With r²SCAN, we obtain for a neutral V-on-Ti antisite (site 2 of 3) in Ti3VSi2Ge2 (Pmmm) (32-atom cell, from the pure elements) an energy of formation of 0.65 eV.
Calculations on a Be substitutional on O (BeO) in CaC2-type BaO₂ (1 out of 32) with r2SCAN+rVV10 yield a ΔE_sub of 3.11 eV.
Calculations on the (11-20) surface of CaIrGaAl (R3m) (4.3 Å film) with r²SCAN yield a mean NN distance of 2.555 Å, an extent of the slab's atomic coordinates along the surface normal of 2.681 Å and a minimum nearest-neighbour distance of 2.408 Å.
With r²SCAN, we obtain for D019 Fe₃Sn a DOS near EF (about ±0.4 eV) of 0.522 states/eV per atom, a spin polarisation near the Fermi level of -37.37 % and a largest atomic spin magnetic moment of 2.748 μ_B. Experimentally, Fe3Sn (P63/mmc) has an ordered moment of 2.27 μB (single crystal, for Fe, 2 K, SQUID saturation magnetisation per Fe).
With r²SCAN, we obtain for a F substitutional on N (FN) (site 4 of 4) in Mo₇CrN₈ (P3m1) (12.5% F doping) a lattice parameter along the a axis of 5.694 Å, a c-axis length of 5.740 Å, an average bond length at the dopant site (6 nearest neighbors) of 2.330 Å and a ΔV_atom/V_atom of 2.489 %.
Calculations on the (11-20) surface of BaSrPtZn (R3m) (8.9 Å film) with r2SCAN+SOC yield a DOS near EF (about ±0.2 eV) of 0.511 states/eV per atom.
Calculations on LaCeInGe₂ (Cmmm) with HSE (remark: doubtful) yield a heat of formation of -1.00 eV atom⁻¹.
Calculations on Ga substituting for Ge in LaFe3Ge2 (P63/mmc) (1 in 12) with HSE yield a DOS near EF (about ±0.4 eV) of 0.423 states/eV per atom, a spin polarisation near the Fermi level of -18.69 %, a net μ_spin per cell of 44.36 μ_B and a largest atomic spin magnetic moment of 2.965 μ_B.
Calculations on ScInGa2Al3N7 (Cm) with MS0 (remark: doubtful: it includes the strain energy of another functional's geometry) yield a heat of formation of -1.00 eV atom⁻¹.
With GGA-PBEsol, we obtain for YScCSe(112̄0) (R3m) (film thickness 8.9 Å) a specific surface energy of 1.41 J/m^2.
Calculations on the (001) surface of LiCeSn2 (Cmcm) (9.0 Å film) with GGA-PBEsol yield a mean NN distance of 2.867 Å, an extent of the slab's atomic coordinates along the surface normal of 8.411 Å and a minimum nearest-neighbour distance of 2.654 Å.
With HSE, we obtain for Ag₄SnSb (P4/mmm) a DOS near EF (about ±0.2 eV) of 0.305 states/eV per atom.
With r2SCAN+SOC, we obtain for Ag₅Sn(100) (C2/m) (film thickness 9.5 Å) an E_vac − EF of 4.48 eV.
Calculations on Pb₅SSe₂Te₂ (Immm) with HSE yield a heat of formation of -0.51 eV atom⁻¹.
Calculations on a neutral B vacancy (VB) in ScMnFeB₂ (I4̄m2) (pure-element reservoirs, 25-atom supercell) with PET-OMat-S (machine-learned potential) yield an energy of formation of 2.38 eV.
With r²SCAN, we obtain for the (11-20) surface of PtPd2Ge4 (R-3m) (7.9 Å film) an E_vac − EF of 4.71 eV.